HSE06 hybrid DFT gives Al₂Zn₃SeS₅ [R3, no. 146] a κL along a at room temperature (HSE06, BTE) of 9.18 W/m·K, a HSE06 phonon thermal conductivity in the b direction at room temperature from Boltzmann transport theory of 9.18 W/m·K, a κL along c at room temperature (HSE06, phonon BTE) of 8.37 W/m·K, a phonon MFP at 50% of cumulative κL at room temperature from the HSE06 Boltzmann transport equation of 207.0 nm, an isotropic average of κl at room temperature in the absence of isotopic disorder (HSE06 Boltzmann transport calculation) of 9.12 W/m·K and a HSE06-BTE ratio of four-phonon to total scattering for heat-conducting modes at room temperature of 9.1 %. r2SCAN meta-GGA gives zinc blende beryllium sulphide a B0 of 97 GPa. As measured, it has a bulk modulus of 105 GPa. r2SCAN meta-GGA gives ZnCu₂Si [Fm3̄m, no. 225] a formation energy per atom of 0.11 eV per atom. HSE06 hybrid DFT predicts that scheelite lanthanum niobate has a calculated Eg (direct) of 5.93 eV, a bandgap calculated with spin–orbit coupling (SOC) of 5.88 eV, a mass density of 5.80 g/cm^3 and an energy above the lowest-energy combination of other phases of -84 meV atom⁻¹. When LaNbO4 (C2/c) is measured, the optical gap is 4.35 eV (from a fit that allows for excitons, at an unstated temperature, by diffuse reflectance, on a powder). When LaNbO4 (monoclinic fergusonite, C2/c) is measured, the band gap is 4.35 eV (powder, UV-vis diffuse reflectance). When LaNbO4 (monoclinic, C2/c) is measured, the density is 5.906 g/cm³ (powder, X-ray density, XRD unit cell). r2SCAN meta-GGA gives Ga₃Mn₂ [P4/m, no. 83] a highest magnetic moment on any atom of 3.43 Bohr magnetons, a magnetic polarization J of 0.00 T, a spin polarization ratio at the Fermi energy (absolute value) of 0.00 % and a ferromagnetic stabilization energy relative to the lowest competing magnetic order of -84 meV per magnetic atom. r2SCAN meta-GGA gives Sn₄Sr [Cmcm, no. 63] an average volume per atom of 29.0 Å^3/atom. Experimentally, it has a volume of 28.32 Å³/atom (293 K, diffraction). DFT (PBEsol) predicts that Ti₈C₅ [R3̄m, no. 166] has a mass density of 4.69 g/cm^3, an energy above the lowest-energy combination of other phases of 19 meV atom⁻¹ and a Fermi-level density of states of 0.32 per eV per atom. r2SCAN meta-GGA predicts that In₅CdMg₂ [Pbam, no. 55] has a magnetization M of 0.00 μB per atom. r2SCAN meta-GGA gives ScCu₂Te₃ [C2/m, no. 12] a magnetization M of 0.00 μB per atom. HSE06 hybrid DFT predicts that ScYSrO₄ [Pnma, no. 62] has a calculated VBM–CBM gap of 5.16 eV. DFT (PBEsol) predicts that MgTe [F-43m] (temperature: 300) has a lattice thermal conductivity along the most conductive direction at room temperature from the Boltzmann transport equation with PBEsol of 10.73 W/m·K, an average lattice thermal conductivity of the isotopically pure crystal at room temperature (BTE, PBEsol) of 11.07 W/m·K, a proportion of heat-carrying phonon scattering caused by 4-phonon interactions at room temperature (Peierls-Boltzmann equation, DFT-PBEsol) of 20.8 %, a PBEsol BTE phonon MFP at 50% thermal conductivity accumulation at room temperature of 174.0 nm, a κ_lat (a axis, 300 K, PBEsol BTE) of 10.73 W/m·K and a lattice thermal conductivity along the b axis at room temperature from the Boltzmann transport equation with PBEsol of 10.73 W/m·K. r2SCAN, from the Fermi surface gives Nb₅Ba₂O₉ [P4/mmm, no. 123] a ⟨ωp⟩ of 3.05 eV. r2SCAN+U predicts that CaCuV2O7 [P2/c] has a formation energy per atom of -2.35 eV per atom. r2SCAN+U predicts that MnNiO₂F₂ [P2/c, no. 13] has a mean free path at which the normalized cumulative κph reaches 0.5 at room temperature in r²SCAN+U BTE calculations of 40.9 nm and a four-phonon contribution to the total scattering rate of heat-carrying phonons at room temperature (BTE, r2SCAN+U) of 4.7 %. r2SCAN+rVV10 predicts that ZnCdSeS [R3m, no. 160] has a formation energy per atom of -0.81 eV per atom. r2SCAN meta-GGA predicts that WTaSi₄ [P4/mmm, no. 123] has a magnetization M of 0.00 μB per atom. r2SCAN meta-GGA predicts that the (01-11) surface of Fe2Ni9Sb [P-3m1] has an E_vac − EF of 4.45 eV. r2SCAN meta-GGA gives Ti3WC4 [R-3m] a formation energy per atom of -0.75 eV per atom. B3LYP gives Si2Se [Cmcm] a formation energy per atom of -0.20 eV per atom. r2SCAN meta-GGA gives Y2CoSi2 [C2/m] (remark: the magnetic order is undecided) a highest magnetic moment on any atom of 0.95 Bohr magnetons, a magnetic polarization J of 0.16 T, a spin polarization ratio at the Fermi energy (absolute value) of 27 % and a ferromagnetic stabilization energy relative to the lowest competing magnetic order of 5 meV per magnetic atom. an independent-particle absorption spectrum (r2SCAN+rVV10, shifted to HSE06's gap) gives InRbTe₂ [I4/mcm, no. 140] a Δn(ω→0) in the IPA of 0.271, a polarization-dependent absorption edge shift of 0.13 eV, an independent-particle refractive index in the long-wavelength limit of 2.56, an independent-particle electronic dielectric constant of 6.57, a maximum theoretical power conversion efficiency (PCE) of a solar absorber layer 50 nm thick of 4.2 % and a calculated energy of the absorption threshold above the fundamental gap of 0.77 eV. r2SCAN meta-GGA gives CdK₂GeS₄ [I4̄2m, no. 121] an average volume per atom of 24.7 Å^3/atom. r2SCAN, from the Fermi surface predicts that Nb₃B₄ [Immm, no. 71] has a ⟨ωp⟩ of 5.68 eV. rev-vdW-DF2 gives Ho2PtBr2 [R-3m] a formation energy per atom of -1.55 eV per atom.